DFT results

When BaInPdCd (space group R3m) is calculated with LDA (remark: without LO-TO splitting), the highest-frequency Γ mode without LO–TO splitting is 165 cm^-1.
When RbAu (space group P-6m2) is calculated with HSE06, the calculated band-gap energy is 2.2 eV.
We ran HSE06 on tetragonal Ti₂RhNi (space group P4/mmm) and found that its elastic stiffness c13 is 152.5 GPa, its elastic stiffness c33 is 274.2 GPa, its elastic stiffness c44 is 46.73 GPa, its ν (Hill average) is 0.368, its longitudinal sound speed in the polycrystalline material is 5.946 km/s and its speed of sound (shear waves, polycrystal) is 2.719 km/s.
We ran LDA on VWCN (space group Pm) and found that its electronic density of states near the Fermi level (within about 0.2 eV) is 0.143 states/eV per atom.
We ran r²SCAN+D3(BJ) on orthorhombic Ca₃MgO₄ (space group Cmmm) and found that its total (electronic + ionic) dielectric constant is 16. Experimentally, Ca3MgO4 (alloy, Fm-3m) has a static permittivity of 10 (film, 15 nm, capacitance-voltage).
When tetragonal SrPdSi₃ (space group I4mm) is calculated with HSE06, the bulk modulus B_0 is 94 GPa.
When PdPt3Ag4 (space group C222) is calculated with HISS, the calculated band-gap energy is 0.0 eV.
When orthorhombic VRuPtAu (space group Pmmm) is calculated with AM05, the electronic density of states near the Fermi level (within about 0.4 eV) is 1.023 states/eV per atom, the spin polarization near the Fermi level is 40.96 % and the largest local spin magnetic moment μ_spin is 0.869 μ_B.